## FeTaO4 (I-4m2, #119), -2.4% biaxial strain in the (001) plane
r2SCAN+rVV10 results
remark: doubtful: the result may have an error that comes from the set-up or the analysis
largest atomic spin magnetic moment: 3.912 Bohr magnetons
observed: unstrained FeTaO4 (P42/mnm): ordered moment 2.96 μB (for Fe, 77 K)

## LaMnSbO6 (P312, #149)
DFT (LDA) results
largest atomic spin magnetic moment: 2.834 Bohr magnetons

## NiZrF6 (Fm-3m, #225), +0.75% biaxial strain in the (001) plane
DFT-HSE06 results
largest atomic spin magnetic moment: 1.823 Bohr magnetons
strain-induced change in total energy: 1.255 meV/atom
direction-averaged in-plane stress σip (positive for tension): 1.623 GPa

## Rb2VCl3F (Immm, #71), +2.4% uniaxial strain along [001]
DFT (LDA) results
remark: not the ground state
largest atomic spin magnetic moment: 3.055 Bohr magnetons

## LiLu2RuO6 (P21/c), on the lattice of LiLa2RuO6
SOGGA results
largest atomic spin magnetic moment: 1.970 Bohr magnetons

## Fe3Se (Cmcm, #63)
HSEsol results
largest atomic spin magnetic moment: 3.139 Bohr magnetons

## Ba2LaRuO6 (P-1, #2)
DFT-r2SCAN results
remark: not the ground state
largest atomic spin magnetic moment: 1.820 Bohr magnetons
observed: ordered moment 1.96 μB (powder, for Ru, neutron diffraction)

## Sr2IrRuFe2Si4 (C222, #21)
DFT (LDA) results
remark: doubtful
largest atomic spin magnetic moment: 0.000 Bohr magnetons

## NiSiO3 (R-3, #148), -0.75% uniaxial strain along [0001]
SCAN results
largest atomic spin magnetic moment: 1.685 Bohr magnetons

## TiWS2Te2 (P-6m2)
rVV10 results
largest atomic spin magnetic moment: 0.182 Bohr magnetons

## Mg2EuAs2 (P-3m1, #164), -1% biaxial strain in the (0001) plane
PBEsol+D3(BJ)+U results
largest atomic spin magnetic moment: 6.732 Bohr magnetons
strain-induced change in total energy: 1.950 meV/atom
direction-averaged in-plane stress σip (positive for tension): -1.336 GPa

## PbRuTeO6 (P312, #149), at 5 GPa
DFT-r2SCAN results
largest atomic spin magnetic moment: 1.247 Bohr magnetons

## RbCrF6 (R-3, #148), -3.6% biaxial strain in the (0001) plane
r2SCAN+SOC results
largest atomic spin magnetic moment: 1.023 Bohr magnetons
largest single-atom μ_orb (magnitude): 0.004 Bohr magnetons

## FeAuF6 (R-3, #148), +0.8% biaxial strain in the (10-10) plane
BLYP results
largest atomic spin magnetic moment: 3.759 Bohr magnetons

## Ca2LaFeO6 (Fm-3m)
r2SCAN+SOC results
remark: not the ground state
largest atomic spin magnetic moment: 2.631 Bohr magnetons
largest single-atom μ_orb (magnitude): 0.005 Bohr magnetons

## Ba2CuNiO4 (C2/m, #12)
DFT-PBEsol results
largest atomic spin magnetic moment: 0.481 Bohr magnetons